hybrid DFT (HSE06) gives TiTaPtAl3 (space group Amm2) (remark: without LO-TO splitting) a highest zone-center phonon frequency of 370 cm⁻¹.
DFT (r2SCAN) gives Nb2Cr3Mo (space group R-3m) (+1% biaxial strain in the (0001) plane) (remark: without LO-TO splitting) a highest zone-center phonon frequency of 390 cm⁻¹.
DFT (r2SCAN) gives Rh10SnPb (space group C2/m) (+1% uniaxial strain along [100]) (remark: without LO-TO splitting) a highest zone-center phonon frequency of 221 cm⁻¹.
DFT (r2SCAN) predicts that TaBiO5 (space group C2/c) (on the lattice of VBiO5) (remark: without LO-TO splitting) has a highest zone-center phonon frequency of 939 cm⁻¹.
DFT (PBEsol) predicts that Fe2Ga (space group I4/mcm) (remark: without LO-TO splitting) has a highest zone-center phonon frequency of 369 cm⁻¹.
SevenNet-0 (machine-learned potential) predicts that Cd2Mg2SSe3 (space group P3m1) (remark: without LO-TO splitting) has a highest zone-center phonon frequency of 328 cm⁻¹.
SevenNet-l3i5+D3(BJ) (machine-learned potential) predicts that TlCl2Br (space group Cm) (at 4.5 GPa) (remark: without LO-TO splitting) has a highest zone-center phonon frequency of 249 cm⁻¹.
PET-OMat-S (machine-learned potential) gives Ti2BN (space group Cmcm) (remark: without LO-TO splitting) a highest zone-center phonon frequency of 820 cm⁻¹.
DFT (PBEsol) gives Ba3SrTa2O9 (space group P-3m1) (-1% biaxial strain in the (0001) plane) (remark: without LO-TO splitting) a highest zone-center phonon frequency of 833 cm⁻¹.
DFT (r2SCAN) predicts that MgCdSeS (space group Pmm2) (-0.75% biaxial strain in the (001) plane) (remark: without LO-TO splitting) has a highest zone-center phonon frequency of 278 cm⁻¹.
DFT (PBEsol) gives NaBi2TaO6 (space group R3) (+1.5% biaxial strain in the (10-10) plane) (remark: without LO-TO splitting) a highest zone-center phonon frequency of 707 cm⁻¹.
MACE-MPA-0 (machine-learned potential) gives Co4HfTiSi4 (space group Cmmm) (remark: without LO-TO splitting) a highest zone-center phonon frequency of 485 cm⁻¹.
PET-OMat-S (machine-learned potential) predicts that KHI2 (space group I4/mcm) (+3% biaxial strain in the (001) plane) (remark: without LO-TO splitting) has a highest zone-center phonon frequency of 732 cm⁻¹.
SevenNet-0 (machine-learned potential) predicts that Sr2CaPd3Si6 (space group C2/m) (remark: without LO-TO splitting) has a highest zone-center phonon frequency of 322 cm⁻¹.
DFT (PBEsol) gives Sr3SeO6 (space group R-3) (remark: without LO-TO splitting) a highest zone-center phonon frequency of 705 cm⁻¹.
DFT (r2SCAN) gives Mg2GeSe4 (space group Fd-3m) (at 1.5 GPa) (remark: without LO-TO splitting) a highest zone-center phonon frequency of 330 cm⁻¹.
DFT (PBEsol) predicts that ScAl4As5 (space group I-4) (remark: without LO-TO splitting) has a highest zone-center phonon frequency of 337 cm⁻¹.
hybrid DFT (HSE06) predicts that Ni2Ir (space group P-6m2) (remark: doubtful: the run may have ended in a false, metastable or unconverged electronic or spin state; without LO-TO splitting) has a highest zone-center phonon frequency of 296 cm⁻¹.
PET-OMat-S (machine-learned potential) gives RbScGeBr6 (space group P312) (remark: without LO-TO splitting) a highest zone-center phonon frequency of 241 cm⁻¹.
hybrid DFT (HSE06) predicts that YNiAs (space group P63mc) (on the lattice of YPdAs) (remark: doubtful; without LO-TO splitting) has a highest zone-center phonon frequency of 203 cm⁻¹.
PET-MAD-S 1.6+D3(BJ) (machine-learned potential) gives AgZnCl3 (space group Cmc21) (remark: without LO-TO splitting) a highest zone-center phonon frequency of 315 cm⁻¹.
hybrid DFT (HSE06) gives TaNbMo6 (space group P4/mmm) (remark: without LO-TO splitting) a highest zone-center phonon frequency of 272 cm⁻¹.
DFT (PBEsol) gives RbCd4P2As (space group P4/mmm) (remark: without LO-TO splitting) a highest zone-center phonon frequency of 255 cm⁻¹.
DFT (r2SCAN) predicts that chalcopyrite BeGeN2 (remark: without LO-TO splitting) has a highest zone-center phonon frequency of 786 cm⁻¹.
DFT (PBEsol) predicts that SnZrCl6 (space group R-3) (-0.8% uniaxial strain along [0001]) (remark: without LO-TO splitting) has a highest zone-center phonon frequency of 321 cm⁻¹.
As measured, unstrained CuGeO3 (orthorhombic, Pmma) has a highest zone-centre phonon of 880 cm⁻¹ (powder, 300 K, FT-Raman spectroscopy). CHGNet 0.3.0+D3(BJ) (machine-learned potential) predicts that orthorhombic CuGeO3 (space group Pmma) (-1% uniaxial strain along [010]) (remark: not the ground state; without LO-TO splitting) has a highest zone-center phonon frequency of 700 cm⁻¹.
DFT (PBEsol) predicts that Ba2HgIn (space group Fm-3m) (remark: without LO-TO splitting) has a highest zone-center phonon frequency of 89 cm⁻¹.
hybrid DFT (HSE06) predicts that YNaSSe (space group Cmmm) (remark: without LO-TO splitting) has a highest zone-center phonon frequency of 320 cm⁻¹.
hybrid DFT (HSE06) predicts that FeB-type TiSi (space group Pnma) (remark: without LO-TO splitting) has a highest zone-center phonon frequency of 473 cm⁻¹.
DFT (r2SCAN) gives Zn2SiO4-III (space group Pnma) (remark: without LO-TO splitting) a highest zone-center phonon frequency of 1027 cm⁻¹.
PET-OMAD-S+D3(BJ) (machine-learned potential) gives ZrOHI (space group R-3m) (remark: without LO-TO splitting) a highest zone-center phonon frequency of 1286 cm⁻¹.
DFT (PBEsol) gives Ni3Sn4 (space group C2/m) (at 20 GPa) (remark: without LO-TO splitting) a highest zone-center phonon frequency of 311 cm⁻¹.